Calculated properties

Within r2SCAN, LaBi3S6 (space group P21/m) is found to have an enthalpy of formation of -0.96 eV per atom.
Within r²SCANh, Mg8Hg8Zn16SeS31 (space group Cm) is found to have an enthalpy of formation of -0.97 eV per atom.
Within r²SCAN+U, W3O8 (space group Pbam) is found to have an enthalpy of formation of -2.14 eV per atom. As measured, W3O8 (phase not stated) has a formation enthalpy of -2270 kJ/mol.
Within r²SCANh, anosovite-type tantalum(V) nitride is found to have an enthalpy of formation of -1.29 eV per atom. Measurements on it find a formation enthalpy of -849.8 kJ/mol (powder, high-temperature oxide melt drop solution calorimetry).
Within r²SCAN+rVV10, Nb5Se8 (space group C2/m) is found to have an enthalpy of formation of -1.02 eV per atom.
MgSnF6 (space group R-3) was studied in r²SCAN+rVV10, where its enthalpy of formation equals -3.21 eV per atom.
TeSe (space group P1) was studied in r²SCAN+rVV10, where its enthalpy of formation equals -0.01 eV per atom.
LiZn2Ga (space group Fm-3m) was studied in r2SCAN, where its enthalpy of formation equals -0.14 eV per atom.